DFT results

We ran PBEsol on PdLu4Ge8 [Pmm2] and found that its volume per atom is 19.0 Å³ per atom.

We ran LDA on MnTiSr2O6 [P4/mmm] (+3% shear strain between [110] and [001]) (remark: not the ground state) and found that its largest atomic spin magnetic moment is 2.499 μB, its ΔE vs. the undeformed cell is 3.795 meV per atom and its stress in shear is 3.682 GPa.

We ran PET-MAD-S 1.6 (machine-learned potential) on AlLiZn [P4mm] (on the lattice of ZnGaAl) (remark: doubtful: it relaxed to a cell whose proportions differ from the given one's by over 8%) and found that its lowest zone-center optical phonon frequency (negative if imaginary) is 161.6 cm^-1.

We ran MS2 on PdPtSi4 [R-3m] (+4.5% shear strain between [1-100] and [0001]) and found that its average DOS within approximately ±0.2 eV of the Fermi level is 0.415 states/eV per atom.

We ran PBE on BiSbTe3 [R3m] (+1.5% uniaxial strain along [1-100]) (remark: doubtful: it includes the strain energy of another functional's geometry) and found that its ΔE vs. the undeformed cell is -1.200 meV per atom.

When VWCN [P2/m] is calculated with PBEsol, the average DOS within approximately ±0.2 eV of the Fermi level is 0.320 states/eV per atom.

When K3TaNb2O9 [Amm2] (+3% biaxial strain in the (100) plane) is calculated with r2SCAN (remark: doubtful), the hole eff. mass (directional harmonic avg.) is 1.678 m₀.

We ran PBE on Pd2Co2GeSi3 [Pm] and found that its average nearest-neighbor distance at the 10-coordinate Co site is 2.550 Å.

We ran PET-OMat-S (machine-learned potential) on SnZnHg3Pt3 [Pmm2] and found that its volume per atom is 19.4 Å³ per atom.

When Ti2Sc2O7 [C2/m] (-0.75% biaxial strain in the (010) plane) is calculated with PBEsol (remark: doubtful), the electron band mass is 2.79 m₀.

We ran PBE on GaIn5As6 [Pm] and found that its E_form is -0.25 eV per atom.

When GaAlO3 [R-3] (+1.2% biaxial strain in the (10-10) plane) is calculated with PBE, the volume per atom is 9.6 Å³ per atom.

When ditungsten nitride (W2N) [R-3m] is calculated with LAK, the average DOS within approximately ±0.2 eV of the Fermi level is 0.558 states/eV per atom and the Fermi-surface average of v_F is 3.883 10⁵ m/s.

We ran PBEsol on Ni2CoFe [Pmmm] (on the lattice of FeCoPt2) and found that its average DOS within approximately ±0.2 eV of the Fermi level is 1.064 states/eV per atom, its Fermi-surface average of v_F is 2.482 10⁵ m/s, its degree of spin polarisation around E_F is -67.81 %, its largest atomic spin magnetic moment is 2.957 μB, its directionally averaged bare plasma frequency is 5.731 eV and its ⟨ρλ⟩ (orientational average) is 9.158 10⁻¹⁶ Ω m².

When HfNb3O8 [Immm] is calculated with PBE, the E_form is -2.72 eV per atom.

We ran PBE on strontium hexaboride (SrB6) [Pm-3m] (on the lattice of LaB6) and found that its polycrystalline P-wave velocity is 9.557 km/s, its transverse acoustic velocity v_T in polycrystalline form is 5.773 km/s and its Debye temperature Θ_D from the average sound velocity is 875.0 K. In the lab, unstrained SrB6 (Pm-3m) shows a Debye temperature of 889 K.

When Mg2ZnO3 [P-3m1] (+3% biaxial strain in the (0001) plane, other dimensions held) is calculated with PET-OMat-S (machine-learned potential), the ΔE vs. the undeformed cell is 19.91 meV per atom and the average in-plane stress (tensile positive) is 10.25 GPa.

We ran PET-OMat-S (machine-learned potential) on VNb2GeSi5 [I4mm] and found that its lowest zone-center optical phonon frequency (negative if imaginary) is 111.2 cm^-1.

When Al4Ni3Co [R3] is calculated with MACE-MPA-0 (machine-learned potential), the volume per atom is 12.2 Å³ per atom.

We ran PBE on Ru2B3C [Pmn2_1] and found that its E_form is 0.02 eV per atom.

When TaNb2VO10 [Pm] is calculated with PBE, the electron band mass is 1.75 m₀.

When a 2D sheet of ordered TiSe0.25S1.75 is calculated with HSEsol, the conduction band minimum below the vacuum level is 5.56 eV.

We ran PET-OMat-S (machine-learned potential) on ordered Ge0.5Sn2.5N4 [F-43m] (+1.5% uniaxial strain along [001]) and found that its ΔE vs. the undeformed cell is 1.618 meV per atom and its uniaxial stress (+ tensile, − compressive) is 2.710 GPa.

When manganese mononitride (MnN) [P6_3mc] is calculated with r2SCAN, the average DOS within approximately ±0.2 eV of the Fermi level is 0.504 states/eV per atom, the Fermi-surface average of v_F is 4.052 10⁵ m/s, the degree of spin polarisation around E_F is 7.40 % and the largest atomic spin magnetic moment is 2.223 μB. Experimentally, MnN (theta-MnN, tetragonally distorted NaCl type, I4/mmm) has an ordered moment of 3.3 μB (for Mn, 300 K, neutron powder diffraction).

When SnPbSe2 [R-3m] is calculated with PBE, the density is 6.979 g/cm3, the mean nearest-neighbour distance is 3.049 Å, the cell length a is 4.333 Å, the c lattice constant is 21.25 Å and the average nearest-neighbor distance at the 6-coordinate Se site is 3.065 Å.

We ran LDA on Al2GaN3 [P3m1] (remark: doubtful) and found that its electron band mass is 0.38 m₀.

We ran PBEsol on Co6HfGe6 [P6/mmm] (-2.4% uniaxial strain along [1-100], other dimensions held) and found that its average DOS within approximately ±0.4 eV of the Fermi level is 0.728 states/eV per atom.

We ran PBE+D3(BJ) on LaInGa [P-6m2] (+1.5% biaxial strain in the (10-10) plane, other dimensions held) and found that its average DOS within approximately ±0.2 eV of the Fermi level is 0.515 states/eV per atom and its Fermi-surface average of v_F is 5.449 10⁵ m/s.

We ran PBE on rutile SnO2 [P42/mnm] (remark: without LO-TO splitting) and found that its top zone-centre optical mode is 706 cm^-1. Measurements on it find a highest zone-centre phonon of 781 cm⁻¹ (Raman).

When VNiCa2O6 [Fm-3m] is calculated with PBE+U, the net spin moment is 0.12 μ_B/atom.

We ran SevenNet-0 (machine-learned potential) on Pt3Th [Pm-3m] and found that its Voigt–Reuss–Hill shear modulus is 37.64 GPa, its VRH-averaged elastic modulus E is 105.4 GPa, its c11 is 226.6 GPa, its c12 is 150.0 GPa, its c44 is 37.20 GPa and its polycrystalline Poisson's ratio ν (Hill average) is 0.400.

When MnHfP [P4/nmm] is calculated with PBE, the average DOS within approximately ±0.2 eV of the Fermi level is 0.439 states/eV per atom, the degree of spin polarisation around E_F is -32.06 % and the largest atomic spin magnetic moment is 1.771 μB.